DFT results

* Lu2Ba3O6 (space group I4/mmm): r2SCAN+D3(BJ)-ATM atomic volume 17.8 Å^3/atom
* HgLiAgSiSe4 (space group I-4): PBEsol+D3(BJ) atomic volume 23.8 Å^3/atom
* KRb3I4 (space group Cmmm): PBEsol atomic volume 47.1 Å^3/atom
* Ni3Sb (space group P63/mmc): r2SCAN atomic volume 12.6 Å^3/atom [experiment: Ni3Sb (Pmmn): volume 13.02 Å³/atom (diffraction)]
* InKS (space group Cmcm): PBEsol atomic volume 28.9 Å^3/atom
* CdSiPBi (space group I212121), -1.2% uniaxial strain along [010]: r2SCAN+D4 atomic volume 26.3 Å^3/atom
* Zr2Ti (space group I4/mmm): r2SCAN atomic volume 21.5 Å^3/atom
* Al3Cu2 (space group I4/mmm), at 4 GPa: HSE06 atomic volume 13.8 Å^3/atom
* zinc-blende magnesium telluride: PBEsol atomic volume 33.4 Å^3/atom [experiment: MgTe (P63mc): volume 32.42 Å³/atom (diffraction)]
* Al3In2As3P2 (space group R3m), at 1.5 GPa: MS-B86bl atomic volume 23.9 Å^3/atom
* CrRb2F4 (space group I4/mmm): HSE06 atomic volume 18.2 Å^3/atom
* FeZrBa2O6 (space group Fm-3m): BEEF-vdW atomic volume 13.9 Å^3/atom